Q: What does r²SCAN give for Ge2BiSbTe5 (010) (Cm) (9.1 Å film)?
A: The calculated band gap is 0.21 eV.

Task: estimate the GGA-PBEsol result for SnS (Pnma).
Answer: calculated band gap 0.57 eV
When it is measured, the band gap is 1.07 eV.

Task: estimate the GGA-PBE result for YMn6Si4Ge2 (P6/mmm).
Answer: calculated band gap 0.00 eV

Q: What does HSE06@PBE give for a 2D sheet of ordered GaTe0.5Se0.5 (P-3m1) (1 layer)?
A: The calculated band gap is 1.93 eV.
When GaTe0.5Se0.5 (alloy, monoclinic, C2/m) is measured, the band gap is 1.8 eV (nanostructure, photoluminescence).

Task: estimate the GGA-PBEsol result for the (11-20) surface of InAl2P2As (P3m1) (10.0 Å film).
Answer: calculated band gap 0.93 eV

Task: estimate the HSE06 result for CuNbO3 (C2/m).
Answer: calculated band gap 2.23 eV
When CuNbO3 (phase not stated) is measured, the band gap is 2.0 eV (approximate).

Q: What does r²SCAN give for PbSn4Se5 (100) (I4/mmm) (4.2 Å film)?
A: The calculated band gap is 1.43 eV.

Task: estimate the HSE06@PBE result for a 2D sheet of GeTe (Ibam) (2 layers) (remark: doubtful: the step to a band edge, which was taken from another method's bands, may not hold here).
Answer: calculated band gap 0.46 eV
As measured, bulk GeTe (R3m) has an optical gap of 0.8 eV (crystalline, approximate absorption edge, probably Burstein-shifted above the true gap).

Q: What does r²SCAN give for a sheet of HfTiS4 (C2/c) (1 layer)?
A: The calculated band gap is 0.85 eV.

Task: estimate the HSE06 result for CdBe4S3Se2 (R3m).
Answer: calculated band gap 3.16 eV

Q: What does HSE06@PBE give for tetragonal GeO2 (110) (12.5 Å film)?
A: The calculated band gap is 3.07 eV.
Measurements on bulk GeO2 (rutile, P42/mnm) find a band gap of 4.68 eV.

Task: estimate the rev-vdW-DF2 result for ordered In0.5Al0.5N (110) (I-42d) (5.0 Å film).
Answer: calculated band gap 0.70 eV
When In0.5Al0.5N (alloy, wurtzite, P63mc) is measured, the optical gap is 2.56 eV (film, sputtered on sapphire, degenerate n-type 10^20-10^21 cm-3, Burstein-Moss shifted).

Q: What does LDA give for MgZnO2 (R-3m)?
A: The calculated band gap is 2.84 eV.
In the lab, Mg0.5Zn0.5O (alloy) shows a band gap of 4.5 eV (film).

Task: estimate the GGA-PBE result for HfWO4 (101) (P4/mmm) (11.4 Å film).
Answer: calculated band gap 0.00 eV

Task: estimate the GGA-PBEsol result for Ti2Mo2CN3 (100) (Imm2) (7.2 Å film).
Answer: calculated band gap 0.00 eV

Task: estimate the revPBE+D3(BJ) result for CaCd3Si (P4/nmm).
Answer: calculated band gap 0.00 eV

Task: estimate the HSE06 result for ordered K0.8Na0.2Cl (100) (C2/m) (12.8 Å film).
Answer: calculated band gap 4.72 eV

Task: estimate the PW91 result for beta-Ga2O3.
Answer: calculated band gap 2.30 eV
Experiment gives it a band gap of 4.9 eV (bulk).

Task: estimate the GGA-PBE result for a (001) film of Sr2MnO4 (about 12 Å thick, with Ca for the outermost Sr).
Answer: calculated band gap 0.00 eV

Q: What does GGA-PBE give for In2GaB3N3P3 (P31m) (remark: doubtful: the gap is so narrow that the bands may be crossed or inverted)?
A: The calculated band gap is 0.05 eV.

Task: estimate the HSEsol result for a 2D sheet of Hf2TiS3Se3 (Cm) (2 layers).
Answer: calculated band gap 0.92 eV

Task: estimate the GGA-PBEsol result for ordered ZnS0.25Se0.5Te0.25 (P3m1).
Answer: calculated band gap 0.26 eV

Q: What does PBE+D3 give for a film with its surfaces parallel to the (110) planes of BeSnP2 (about 10 Å thick (on the ordered crystal's own axes))?
A: The calculated band gap is 0.46 eV.

Task: estimate the PBEsol+D3(BJ) result for zinc-blende CdTe.
Answer: calculated band gap 0.71 eV
Experiment gives it a band gap of 1.45 eV (298 K).

Q: What does HSE06 give for the (10-10) surface of w-BN (P63mc) (4.4 Å film)?
A: The calculated band gap is 5.53 eV.
Experiment gives bulk BN (hexagonal, P63/mmc) a band gap of 6.4 eV (approximate).

Q: What does GGA-PBE give for ordered Hf0.6Zr0.4N (100) (C2/m) (18.6 Å film)?
A: The calculated band gap is 0.00 eV.

Task: estimate the LDA result for a (010) film of TaMo (about 9 Å thick ({110} on the underlying cubic axes), with W for the outermost Ta).
Answer: calculated band gap 0.00 eV

Q: What does GGA-PBEsol give for CaSn3Se4 (Pm-3m)?
A: The calculated band gap is 0.00 eV.

Task: estimate the vdW-DF-cx result for a 2D sheet of ordered WS1.5Se0.5 (Cm) (2 layers).
Answer: calculated band gap 1.20 eV

Task: estimate the LDA result for the (001) surface of Li4RhH4 (I4/m) (4.1 Å film).
Answer: calculated band gap 0.00 eV

Task: estimate the HSEsol result for HfVO4 (Pc).
Answer: calculated band gap 2.37 eV

Task: estimate the HSE06@PBE result for a 2D sheet of BiSbSe2Te (R3m) (1 layer).
Answer: calculated band gap 1.38 eV
In experiments on bulk BiSbSe2Te (alloy, R-3m), the band gap is 0.26 eV (5 K, onset of infrared transmittance).